First-principles data

YAl2InN4 (C2/m) by DFT (PBEsol) → static dielectric constant κ 31.0
RbAlSe2 (C2/c) by HSE06 hybrid DFT → ρ_calc 3.423 g/cm³, average nearest-neighbor distance ⟨dNN⟩ 2.701 angstrom, a-axis length 7.914 angstrom, lattice parameter b 12.11 angstrom, unit-cell parameter c 6.029 angstrom, β (conventional cell) 114.8 degrees
Mg3Y3IrPt2 (No. 157), neutral Mg on the Y site (Mg_Y), supercell size: 27 atoms, reference: pure elements by DFT (PBEsol) → defect formation energy 0.90 eV
calcium thiosilicate (No. 70), (001) surface, 11.2-Å-thick slab by r2SCAN+D3(BJ)-ATM → valence band maximum below the vacuum level 6.30 eV
Sc2HfIn (No. 123), Cd-on-Sc substitution (Cd_Sc), 1 in every 16 substituted by DFT (PBEsol) → ΔE_sub 0.26 eV
Sc2As (P4/nmm), (001) surface, 14.8 Å film by MACE-MPA-0 (machine-learned potential) → surface energy γ 1.08 J m-2
Gd2S3-type yttrium(III) oxide (No. 62) by DFT (PBEsol) → V/N 12.5 Å3/atom; vs measured: Y2O3 (Ia-3): volume = 15.07 Å³/atom (298 K, diffraction)
Nb4CuSi (No. 124), Ag-on-Cu substitution (Ag_Cu), 1 in every 8 substituted by DFT (PBEsol) → ΔE_sub 1.17 eV
Ti2CrZn (No. 123), (110) surface, 4.3-Å-thick slab by HSE06 hybrid DFT → calculated band gap 0.00 eV
Rb2NiH4 (I4/mmm), (100) surface, 11.7 Å film by r2SCAN meta-GGA → surface energy γ 0.25 J m-2
Cs2SrSn2S4 (No. 12), (100) surface, 7.9-Å-thick slab by DFT (PBEsol) → electron affinity 3.04 eV
MgY2Au (No. 123) by AM05 (remark: doubtful: it includes the strain energy of another functional's geometry) → E_form -0.46 eV/atom
La2Pd2Pb (No. 127), Ni-on-Pd substitution (Ni_Pd), 1 in every 12 substituted by PET-OMat-S (machine-learned potential) → ΔE_sub 1.02 eV
AgZn2Ga (No. 123), (110) surface, 4.8-Å-thick slab by r2SCAN+D4+SOC → surface energy γ 0.67 J m-2
TiNb2V (F-43m) by SevenNet-0 (machine-learned potential) → compression modulus 147 GPa
ordered In0.2Al0.8Sb (No. 82), (100) surface, 9.8-Å-thick slab by DFT (PBEsol) → surface energy γ 0.82 J m-2
RuIr (No. 51), (001) surface, 4.7-Å-thick slab by DFT (PBEsol) (remark: doubtful) → near-Fermi-level density of states (DOS, window half-width ≈ 0.2 eV) 1.085 states/eV per atom
perovskite LaNiO3 (No. 167), vanadium-on-Ni substitution, 1 in every 8 substituted by DFT (PBEsol) (remark: doubtful) → near-Fermi-level density of states (DOS, window half-width ≈ 0.4 eV) 0.317 states/eV per atom
HfCu2Al (No. 194), (10-10) surface, 10.8-Å-thick slab by HSE03 → calculated band gap 0.00 eV
PtPdNi2Si2 (No. 99), Cu-on-Ni substitution (Cu_Ni), 1 in every 8 substituted by r2SCAN meta-GGA → a-axis length 3.550 angstrom, unit-cell parameter c 6.037 angstrom, mean dopant-site bond length (CN = 12) 2.557 angstrom, relative change in volume per atom 0.726 %
HfTi2SiC4 (No. 156), (11-20) surface, 8.4-Å-thick slab by HSE06 hybrid DFT → calculated direct band gap 1.457 eV
YScRuAg (No. 99), (110) surface, 9.3-Å-thick slab by r2SCAN+rVV10 (remark: doubtful) → near-Fermi-level density of states (DOS, window half-width ≈ 0.2 eV) 0.689 states/eV per atom
FeSi (Pm-3m) by DFT (PBEsol) → near-Fermi-level density of states (DOS, window half-width ≈ 0.2 eV) 0.352 states/eV per atom, average electron speed at the Fermi level 1.800 10⁵ m/s
In4AlN3P2 (No. 160), (11-20) surface, 5.5-Å-thick slab by HSE06 hybrid DFT → valence band maximum below the vacuum level 5.41 eV